First-principles data

IrMoO₆Ru in No. 164, at 4 GPa by r2SCAN meta-GGA → net moment 0.21 μB per atom
Ca₂Cl₆Pb in No. 162 by PET-OMat-S+D3(BJ) (machine-learned potential) → energy of formation -2.26 eV per atom
Ba₃O₈V₂ in No. 166, +0.5% uniaxial strain along [1-100] by PET-MAD-S 1.6 (machine-learned potential) → volume 15.9 Å³ per atom [measured: unstrained Ba3O8V2 (R-3m): volume 15.79 Å³/atom (diffraction)]
GaInS₂ in No. 156 by r2SCAN+D3(BJ) → energy of formation -0.75 eV per atom
ScInAlN3 in P3m1, +1.2% uniaxial strain along [0001] by r2SCAN meta-GGA → mean transverse strain -0.372 %
CoInPt₆ in No. 123, -1% biaxial strain in the (001) plane by MACE-MPA-0 (machine-learned potential) (remark: not the ground state) → volume 15.5 Å³ per atom
LuNbCo4 in F-43m by r2SCAN meta-GGA → density 10.63 g/cm³, mean distance to the nearest neighbour 2.537 Å, lattice constant a 6.801 Å, mean distance from the Lu site to its 16 nearest neighbours 2.850 Å
C₂H₈N₄O₃ in No. 14, at 2 GPa by r2SCAN+D3(BJ) → lowest optical phonon at the zone centre (negative if imaginary) 59.47 cm⁻¹
H₂La₂STe in No. 164, +1% uniaxial strain along [1-100] by evGW0@r2SCAN → calculated smallest direct gap 3.193 eV
InSb₂Zn₂ in No. 139, +1.2% biaxial strain in the (110) plane by vdW-DF3-opt1 → volume 24.4 Å³ per atom
AsC₂GaNb₄ in No. 187, at 3 GPa by GGA-PBEsol → volume 13.9 Å³ per atom
O₇Sn₂Sr₃ in No. 63 by rigid-ion Morse (force field) → volume 14.4 Å³ per atom [measured: volume 14.12 Å³/atom (diffraction)]
Cu₈Nb in No. 139 by vdW-DF2 → density of states within about 0.2 eV of the Fermi level 0.702 states/eV per atom
CH₃N₃O₂Se in No. 2, at 8 GPa by GAM → calculated band gap 3.44 eV
CdPb₄S₅ in No. 139, on the lattice of CdPb4Se5 by GGA-PBEsol → mean electron mass 0.27 electron masses
Cl in No. 61, at 8 GPa by DFT-LDA → volume 17.9 Å³ per atom [measured: Cl (Cmce) at ambient pressure: volume 28.86 Å³/atom (113 K, diffraction)]
BLiSe₂ in No. 122 by DFT-LDA → hole mass (harmonic mean over directions) 0.356 m_e, median energy of the optical transitions 5.804 eV
NbCo2 in P63/mmc, -4.5% biaxial strain in the (10-10) plane by PBEsol+DMFT → largest lasting moment of a d shell in the paramagnet 0.356 μB, largest instantaneous moment of a d shell 1.741 μB, mass enhancement of the quasiparticles 1.421
Cs₂Pt₄S₅Se in No. 8 by GGA-PBEsol → mean electron mass 0.47 electron masses
FeMn₇ in No. 225 by r2SCAN meta-GGA → Poisson's ratio (Hill average) 0.277, longitudinal speed of sound in a polycrystal 7.541 km/s, transverse speed of sound in a polycrystal 4.189 km/s, elastic Debye temperature 635.4 K
AlHgY₂ in No. 123 by PET-OMat-S (machine-learned potential) → bulk modulus 63 GPa
Mo₂O₈PbSr in No. 82, -1.6% uniaxial strain along [001] by GLLB-SC → calculated band gap 4.78 eV
Ga₂Te₅ in No. 87, +1% uniaxial strain along [100] by GGA-PBEsol → energy relative to the unstrained cell 0.350 meV/atom, uniaxial stress, positive in tension 0.432 GPa
Al₈W in No. 139, +2% biaxial strain in the (001) plane by DFT-LDA → volume 15.7 Å³ per atom
GaHfNi in No. 189, +1% uniaxial strain along [0001] by GGA-PBEsol → volume 14.9 Å³ per atom
BiKMg₂RbSb in No. 39 by HSE06 hybrid DFT → volume 34.1 Å³ per atom
AuMn₃Nb₂ in No. 194 by MACE-MPA-0 (machine-learned potential) → shear modulus (Hill average) 51.17 GPa, Young's modulus (Hill average) 139.9 GPa, elastic constant C11 278.1 GPa, elastic constant C12 183.1 GPa, elastic constant C13 112.6 GPa, elastic constant C33 235.7 GPa
AgCu₅ in No. 189 by BLYP → density of states within about 0.2 eV of the Fermi level 0.306 states/eV per atom, shear modulus (Hill average) 32.65 GPa, Young's modulus (Hill average) 90.00 GPa, elastic constant C11 160.7 GPa, elastic constant C12 110.0 GPa, elastic constant C13 91.08 GPa
As₂S₃ in No. 62 by r2SCANh → calculated smallest direct gap 1.846 eV [measured: As2S3 (phase not stated): smallest direct gap 2.9 eV (single crystal, optical absorption and reflectivity)]
Cu₄InMg₃ in No. 139 by PET-OMat-S (machine-learned potential) → lowest optical phonon at the zone centre (negative if imaginary) 68.01 cm⁻¹
C₄H₁₀N₂O₄ in No. 19, at 8 GPa by rVV10 → lowest optical phonon at the zone centre (negative if imaginary) 52.76 cm⁻¹
SiSn in No. 82 by GW (G0W0@HSE06) → calculated band gap 0.95 eV